Experiment gives SrBe3O4 (P-62c) a volume of 10.21 Å³/atom (diffraction). With r2SCAN, we obtain for rhombohedral SrBe3O4 [#146] a volume of 10.3 Å3/atom.
With r2SCAN, we obtain for Li4Mg3O [P-3m1] a volume of 16.0 Å3/atom.
In experiments on Na2GeO3 (Cmc21), the volume is 13.78 Å³/atom (diffraction). Calculations on orthorhombic Na2GeO3 [#36] with r2SCAN yield a volume of 13.7 Å3/atom.
With r2SCAN, we obtain for monoclinic Na2Li(NO3)3 [#9] a volume of 11.3 Å3/atom.
With r2SCAN, we obtain for monoclinic CuMg2O3 [#12] a volume of 9.4 Å3/atom.
With r²SCAN+rVV10, we obtain for CdTi2O5 [Cmcm] a volume of 12.3 Å3/atom.
In experiments on RbLiO (Pnma), the volume is 17.11 Å³/atom (diffraction). Calculations on tetragonal RbLiO [#129] with r2SCAN yield a volume of 19.7 Å3/atom.
With r2SCAN, we obtain for tetragonal Sc2Ir5GaB2 [#127] a volume of 13.3 Å3/atom.
With r2SCAN, we obtain for hexagonal YbCdPb [#186] a volume of 27.1 Å3/atom.
With r2SCAN, we obtain for tetragonal Os2Al2Si [#139] a volume of 13.3 Å3/atom.
As measured, BaPr2ZnS5 (I4/mcm) has a volume of 23.47 Å³/atom (diffraction). Calculations on BaPr2ZnS5 [I4/mcm] with r2SCAN yield a volume of 23.9 Å3/atom.
As measured, TiO2 (P42/mnm) has a volume of 10.41 Å³/atom (diffraction). Calculations on rutile TiO2 [#136] with r²SCAN+rVV10 yield a volume of 10.3 Å3/atom.
Calculations on orthorhombic KTi3Bi3Te [#42] with r2SCAN yield a volume of 26.4 Å3/atom.
Calculations on tetragonal ScCoAl5 [#123] with PBE yield a volume of 16.2 Å3/atom.
Calculations on tetragonal LaNi2Sb2 [#129] with r2SCAN yield a volume of 20.2 Å3/atom.
Calculations on hexagonal SrCu2Si [#194] with r2SCAN yield a volume of 19.5 Å3/atom.